Task: estimate the r2SCAN result for ordered Ga₀.₂₅Al₀.₇₅N (Pmm2, No. 25).
Answer: calculated minimum direct band gap 3.863 eV
When Ga0.25Al0.75N (alloy, wurtzite, P63mc) is measured, the band gap is 5.25 eV (film, 300 K, deep-UV photoluminescence).

Task: estimate the r2SCAN result for TaMoC₂ (R3̄m, No. 166).
Answer: density of states within about 0.2 eV of the Fermi energy 0.431 states/eV per atom and average Fermi velocity 5.876 10⁵ m/s

Q: What does PBE+rVV10L give for Zn₃GeO₄ (Cm, No. 8) (pressurized to 3 GPa)?
A: The calculated minimum direct band gap is 0.636 eV.

Q: What does PBE give for TiNbTa2Si8 (C222) (-2.4% biaxial strain in the (010) plane)?
A: The volume per atom is 14.1 Å3/atom.

Task: estimate the PET-OMat-S (machine-learned potential) result for smithsonite (ZnCO₃) (R3̄c, No. 167) (-3% biaxial strain in (101̄0), no Poisson relaxation).
Answer: strain energy per atom 16.10 meV/atom and half-trace of the in-plane stress tensor (compression negative) -9.381 GPa

Q: What does PBEsol give for NdFeO₃ (Pm3̄m, No. 221) (remark: not the ground state)?
A: The magnetic moment is 1.20 μB/atom.

Q: What does PBE give for KLaSi4 (Pmmm)?
A: The volume per atom is 22.9 Å3/atom.

Q: What does optB88-vdW give for Ag₃Cu₂NiSn₂ (Amm2, No. 38) (under biaxial strain of -0.75% in the (010) plane)?
A: The volume per atom is 17.1 Å3/atom.

Task: estimate the HSEsol result for In₃GaSe₃S (P3m1, No. 156) (pressurized to 1 GPa).
Answer: calculated band gap 1.23 eV

Q: What does PBEsol give for niningerite (MgS) (pressurized to 5 GPa) (remark: without LO-TO splitting)?
A: The ω_max(Γ) is 296 cm^-1.
As measured, MgS (Fm-3m) at ambient pressure has a highest zone-centre phonon of 240 cm⁻¹ (infrared spectroscopy).

Q: What does GFN1-xTB (tight binding) give for ordered WS₁.₇₅Te₀.₂₅ (P3m1, No. 156) (ε_[112̄0] = +1.5%, uniaxial)?
A: The electron band mass is 0.63 m_e.

Task: estimate the r2SCAN result for Zr₂InS₃ (P3̄m1, No. 164) (pressurized to 1.5 GPa).
Answer: density of states within about 0.2 eV of the Fermi energy 0.439 states/eV per atom